* C2H7N7 in #62: r²SCAN+rVV10 hydrostatic pressure coefficient of the energy gap -286 meV/GPa, calculated hydrostatic deformation potential of the gap (dE_g/dlnV) 3.44 eV, calculated rate of change of the minimum vertical gap with the natural logarithm of volume 3.44 eV, bulk modulus B 12.0 GPa
* C20H12Cl4N2O2 in #2: r²SCAN+rVV10 hydrostatic pressure coefficient of the energy gap -113 meV/GPa, calculated hydrostatic deformation potential of the gap (dE_g/dlnV) 1.39 eV, calculated rate of change of the minimum vertical gap with the natural logarithm of volume 1.37 eV, bulk modulus B 12.3 GPa
* CsNaSe in #129: r²SCAN+rVV10 hydrostatic pressure coefficient of the energy gap 174 meV/GPa, calculated hydrostatic deformation potential of the gap (dE_g/dlnV) -3.75 eV, calculated rate of change of the minimum vertical gap with the natural logarithm of volume -4.18 eV, bulk modulus B 21.5 GPa
* γ-Ca2SiO4: DFT-r2SCAN hydrostatic pressure coefficient of the energy gap 38.8 meV/GPa, calculated hydrostatic deformation potential of the gap (dE_g/dlnV) -3.78 eV, calculated rate of change of the minimum vertical gap with the natural logarithm of volume -3.87 eV, bulk modulus B 97.5 GPa; vs measured: Ca2SiO4 (P21/c): bulk modulus = 103 GPa (powder)
* C13H17NO in #4: r²SCAN+rVV10 hydrostatic pressure coefficient of the energy gap -62.5 meV/GPa, calculated hydrostatic deformation potential of the gap (dE_g/dlnV) 0.81 eV, calculated rate of change of the minimum vertical gap with the natural logarithm of volume 1.57 eV, bulk modulus B 13.0 GPa
* BaF4 in #11: DFT-r2SCAN hydrostatic pressure coefficient of the energy gap 6.6 meV/GPa, calculated hydrostatic deformation potential of the gap (dE_g/dlnV) -0.42 eV, bulk modulus B 63.2 GPa
* Na2Ni(CN)4·3H2O in #2: r²SCAN+rVV10 hydrostatic pressure coefficient of the energy gap -156 meV/GPa, calculated hydrostatic deformation potential of the gap (dE_g/dlnV) 3.38 eV, calculated rate of change of the minimum vertical gap with the natural logarithm of volume 3.38 eV, bulk modulus B 21.7 GPa
* MgAlVO4 in #74: r²SCAN+U hydrostatic pressure coefficient of the energy gap -5.7 meV/GPa, calculated hydrostatic deformation potential of the gap (dE_g/dlnV) 1.14 eV, calculated rate of change of the minimum vertical gap with the natural logarithm of volume 0.86 eV, logarithmic derivative of the magnetic moment with respect to volume 0.26, bulk modulus B 201 GPa
* LaCu2ScO2Se2 in #99: DFT-r2SCAN hydrostatic pressure coefficient of the energy gap 42.7 meV/GPa, calculated hydrostatic deformation potential of the gap (dE_g/dlnV) -3.62 eV, calculated rate of change of the minimum vertical gap with the natural logarithm of volume -3.97 eV, bulk modulus B 84.9 GPa
* Ti3NbV2(PO4)6 in R3: r²SCAN+U hydrostatic pressure coefficient of the energy gap -15.9 meV/GPa, calculated hydrostatic deformation potential of the gap (dE_g/dlnV) 2.12 eV, calculated rate of change of the minimum vertical gap with the natural logarithm of volume 2.16 eV, logarithmic derivative of the magnetic moment with respect to volume 0.33, bulk modulus B 134 GPa
* K5Pr4Si4O16F in #82: DFT-r2SCAN (remark: 4f levels left out) hydrostatic pressure coefficient of the energy gap 64.5 meV/GPa, calculated hydrostatic deformation potential of the gap (dE_g/dlnV) -6.33 eV, calculated rate of change of the minimum vertical gap with the natural logarithm of volume -6.33 eV, bulk modulus B 98.1 GPa
* GeNb3(PO4)6 in #146: DFT-r2SCAN hydrostatic pressure coefficient of the energy gap 45.7 meV/GPa, calculated hydrostatic deformation potential of the gap (dE_g/dlnV) -2.79 eV, calculated rate of change of the minimum vertical gap with the natural logarithm of volume -2.82 eV, bulk modulus B 61.1 GPa
* NdHO in #129: DFT-r2SCAN (remark: 4f levels left out) hydrostatic pressure coefficient of the energy gap -5.8 meV/GPa, calculated hydrostatic deformation potential of the gap (dE_g/dlnV) 0.66 eV, calculated rate of change of the minimum vertical gap with the natural logarithm of volume -0.16 eV, bulk modulus B 113 GPa
* Hf2ON2 in #1: DFT-r2SCAN hydrostatic pressure coefficient of the energy gap -5.6 meV/GPa, calculated hydrostatic deformation potential of the gap (dE_g/dlnV) 1.27 eV, calculated rate of change of the minimum vertical gap with the natural logarithm of volume 0.84 eV, bulk modulus B 226 GPa
* C2H2N4O3 in #14: r²SCAN+rVV10 hydrostatic pressure coefficient of the energy gap -47.4 meV/GPa, calculated hydrostatic deformation potential of the gap (dE_g/dlnV) 0.97 eV, calculated rate of change of the minimum vertical gap with the natural logarithm of volume 1.12 eV, bulk modulus B 20.5 GPa
* genthelvite (Zn4Be3Si3O12S): DFT-r2SCAN hydrostatic pressure coefficient of the energy gap 43.4 meV/GPa, calculated hydrostatic deformation potential of the gap (dE_g/dlnV) -5.89 eV, calculated rate of change of the minimum vertical gap with the natural logarithm of volume -5.57 eV, bulk modulus B 136 GPa
* C7H6FNO in #14: r²SCAN+rVV10 hydrostatic pressure coefficient of the energy gap -214 meV/GPa, calculated hydrostatic deformation potential of the gap (dE_g/dlnV) 2.40 eV, calculated rate of change of the minimum vertical gap with the natural logarithm of volume 2.89 eV, bulk modulus B 11.2 GPa
* Sr2FeGaO5 in #36: r²SCAN+U hydrostatic pressure coefficient of the energy gap -1.9 meV/GPa, calculated hydrostatic deformation potential of the gap (dE_g/dlnV) 0.20 eV, calculated rate of change of the minimum vertical gap with the natural logarithm of volume 0.20 eV, logarithmic derivative of the magnetic moment with respect to volume 0.04, bulk modulus B 101 GPa
* SrSnV2O8 in #15: DFT-r2SCAN hydrostatic pressure coefficient of the energy gap 32.1 meV/GPa, calculated hydrostatic deformation potential of the gap (dE_g/dlnV) -1.80 eV, calculated rate of change of the minimum vertical gap with the natural logarithm of volume -1.11 eV, bulk modulus B 55.9 GPa
* InSb3Te6 in #11: r²SCAN+rVV10 hydrostatic pressure coefficient of the energy gap -4.2 meV/GPa, calculated hydrostatic deformation potential of the gap (dE_g/dlnV) 0.09 eV, calculated rate of change of the minimum vertical gap with the natural logarithm of volume 1.23 eV, bulk modulus B 22.3 GPa
* Pb2Te3 in #15: r²SCAN+rVV10 hydrostatic pressure coefficient of the energy gap -85.1 meV/GPa, calculated hydrostatic deformation potential of the gap (dE_g/dlnV) 2.57 eV, calculated rate of change of the minimum vertical gap with the natural logarithm of volume 2.01 eV, bulk modulus B 30.2 GPa
* AgMnInTe3 in #8: r²SCAN+rVV10 hydrostatic pressure coefficient of the energy gap 68.9 meV/GPa, calculated hydrostatic deformation potential of the gap (dE_g/dlnV) -2.98 eV, calculated rate of change of the minimum vertical gap with the natural logarithm of volume -3.00 eV, logarithmic derivative of the magnetic moment with respect to volume 0.17, bulk modulus B 43.3 GPa
* BaZn2V2O8 in R-3: DFT-r2SCAN hydrostatic pressure coefficient of the energy gap 8.1 meV/GPa, calculated hydrostatic deformation potential of the gap (dE_g/dlnV) -0.53 eV, calculated rate of change of the minimum vertical gap with the natural logarithm of volume -0.45 eV, bulk modulus B 66.1 GPa
* Bi2TeO5 in #14: DFT-r2SCAN hydrostatic pressure coefficient of the energy gap -164 meV/GPa, calculated hydrostatic deformation potential of the gap (dE_g/dlnV) 5.11 eV, calculated rate of change of the minimum vertical gap with the natural logarithm of volume 4.57 eV, bulk modulus B 31.2 GPa